Computed values

Q: What does SevenNet-0 (machine-learned potential) give for Sr2TiNbO6 (space group C2/m)?
A: The average volume per atom is 12.9 Å³ per atom.

Q: What does r2SCAN+D3(BJ) give for hexagonal krypton (Kr) (space group #194)?
A: The average volume per atom is 46.3 Å³ per atom.

Q: What does r²SCAN give for trigonal ordered Cs$_{1.5}$Na$_{1.5}$P (space group #156)?
A: The average volume per atom is 37.2 Å³ per atom.

Task: estimate the SevenNet-0 (machine-learned potential) result for Ti3Pd2NiGa2Al (space group Amm2) (remark: doubtful: it relaxed to a cell whose proportions differ from the given one's by over 8%).
Answer: average volume per atom 15.0 Å³ per atom

Q: What does PBEsol give for NaScPb2O6 (space group R3)?
A: The average volume per atom is 13.3 Å³ per atom.

Task: estimate the r2SCAN+D3(BJ) result for monoclinic As1 Bi2 Se2 (space group #12).
Answer: average volume per atom 27.7 Å³ per atom

Task: estimate the PBEsol result for monoclinic Hg1 Pb2 Sn3 Te6 (space group #12) (uniaxial strain ∥ [010]: -0.8%).
Answer: average volume per atom 31.1 Å³ per atom

Q: What does HSE06 give for Y2Sn3 (space group Cmcm)?
A: The average volume per atom is 28.2 Å³ per atom.

Task: estimate the r²SCAN result for MnP-type WP (space group Pnma).
Answer: average volume per atom 14.5 Å³ per atom
In the lab, WP (Pnma) shows a volume of 14.39 Å³/atom (diffraction).

Q: What does HSE06 give for CsInCdCl6 (space group P312)?
A: The average volume per atom is 34.4 Å³ per atom.

Q: What does HSE06+D3 give for rhombohedral C6 F15 P1 (space group #148) (under an applied pressure of 4.5 GPa)?
A: The average volume per atom is 10.6 Å³ per atom.
Experiment gives C6 F15 P1 (R-3) at ambient pressure a volume of 12.85 Å³/atom (100 K, diffraction).

Task: estimate the TPSS result for delafossite ScCuO$_2$ (space group #166) (+4.5% (0001) biaxial strain).
Answer: average volume per atom 13.8 Å³ per atom
When unstrained ScCuO2 (R-3m) is measured, the volume is 12.75 Å³/atom (diffraction).

Task: estimate the PET-OMAD-S (machine-learned potential) result for triclinic O1 Se3 Te1 (space group #1) (uniaxial strain ∥ [010]: +3%).
Answer: average volume per atom 24.5 Å³ per atom

Task: estimate the r²SCAN result for rhombohedral ordered LaP$_{0.8}$Sb$_{0.2}$ (space group #166).
Answer: average volume per atom 29.2 Å³ per atom

Task: estimate the optB88-vdW result for tetragonal ordered In$_2$CS$_{0.5}$Se$_{0.5}$ (space group #82).
Answer: average volume per atom 21.9 Å³ per atom

Task: estimate the HSE06+D3 result for trigonal Br3 Cl1 H2 Sc2 (space group #156).
Answer: average volume per atom 19.1 Å³ per atom

Q: What does r²SCAN give for orthorhombic Mg1 Rh3 Y3 Zn2 (space group #38)?
A: The average volume per atom is 19.3 Å³ per atom.

Q: What does HSE06+D3 give for monoclinic hafnium trisulfide (HfS$_3$) (space group #11) (uniaxial strain ∥ [010]: +0.5%)?
A: The average volume per atom is 20.6 Å³ per atom.

Task: estimate the HSE06 result for monoclinic ordered Cs$_{0.5}$Rb$_{0.5}$NaSe$_{0.5}$S$_{0.5}$ (space group #5).
Answer: average volume per atom 31.0 Å³ per atom

Task: estimate the PBEsol result for monoclinic C1 Hf6 N5 (space group #12) (uniaxial strain ∥ [010]: -1.6%).
Answer: average volume per atom 11.4 Å³ per atom

Q: What does LDA give for C6H5IN2 (space group P-1)?
A: The average volume per atom is 12.5 Å³ per atom.

Q: What does PBEsol give for orthorhombic Cd1 Mg2 S2 Te1 (space group #36) (+3% (001) biaxial strain)?
A: The average volume per atom is 26.9 Å³ per atom.

Q: What does HSE12 give for hexagonal F1 Ga1 Se1 (space group #186)?
A: The average volume per atom is 15.8 Å³ per atom.

Q: What does PET-MAD-S 1.6 (machine-learned potential) give for trigonal Al1 In3 N6 Sc2 (space group #156)?
A: The average volume per atom is 11.4 Å³ per atom.

Q: What does PET-MAD-S 1.6 (machine-learned potential) give for cubic Au1 Ir1 Y2 (space group #225)?
A: The average volume per atom is 21.5 Å³ per atom.

Task: estimate the MACE-MPA-0 (machine-learned potential) result for rhombohedral Ga1 N1 Zr6 (space group #148).
Answer: average volume per atom 19.6 Å³ per atom

Q: What does HSE06+D3(BJ) give for 3R-tantalum carbosulfide?
A: The average volume per atom is 15.0 Å³ per atom.

Task: estimate the r2SCAN+rVV10 result for orthorhombic Co1 Mn1 V6 (space group #65) (under an applied pressure of 2.5 GPa).
Answer: average volume per atom 12.0 Å³ per atom

Task: estimate the PBEsol result for Zr2MnPt9 (space group P4/mmm).
Answer: average volume per atom 15.5 Å³ per atom

Q: What does r²SCAN give for trigonal C1 Nb6 (space group #162)?
A: The average volume per atom is 16.8 Å³ per atom.

Task: estimate the rev-vdW-DF2 result for hexagonal antimony pentachloride (SbCl$_5$) (space group #194).
Answer: average volume per atom 31.3 Å³ per atom
Experiment gives it a volume of 32.43 Å³/atom (diffraction).

Q: What does PET-MAD-S 1.6+D3(BJ) (machine-learned potential) give for Au2InGaS4 (space group I-42m)?
A: The average volume per atom is 22.2 Å³ per atom.